Computed values

Formula, Space group, System, Functional, Volume [Å³ per atom], experimental value
tetragonal Cu2Al, I4/mmm, -, DFT-r2SCAN, 12.3, -
K3NbO(AsO4)2, Pnma, -, r2SCANh, 16.0, volume = 15.96 Å³/atom (diffraction)
monoclinic Ag8Zn2Ga, C2/m, -, DFT-r2SCAN, 16.6, -
CaMg3O4, Imm2, -, DFT-r2SCAN, 12.4, -
cubic Na3LaO3, Pm-3m, -, DFT-r2SCAN, 16.4, -
monoclinic Bi2Te2O7, C2/m, -, DFT-HSE06, 17.6, -
orthorhombic SrCu(AsO4)F, P212121, -, r2SCAN+U, 12.8, -
tetragonal silicon disulfide, P42/nmc, -, r2SCAN+rVV10, 20.9, SiS2 (I-42d): volume = 21.34 Å³/atom (diffraction)
cubic BaRu4Sb12, Im-3, -, DFT-r2SCAN, 24.3, -
Bi2SiO5, Cmc21, no spin, DFT-r2SCAN, 14.0, -
orthorhombic Ca2Pt3Sn5, Cmc21, -, DFT-r2SCAN, 22.0, -
Ba3ThS7, Imm2, -, r2SCAN+rVV10, 28.2, -
Y3Ru, Pnma, -, DFT-PBEsol, 25.7, -
2H-TaSe2, P63/mmc, -, rev-vdW-DF2, 22.2, volume = 21.58 Å³/atom (diffraction)
tetragonal Sr4CaO5, I4/m, -, DFT-r2SCAN, 16.5, -
tetragonal AcIr2Ge2, P4/nmm, -, DFT-r2SCAN, 19.5, -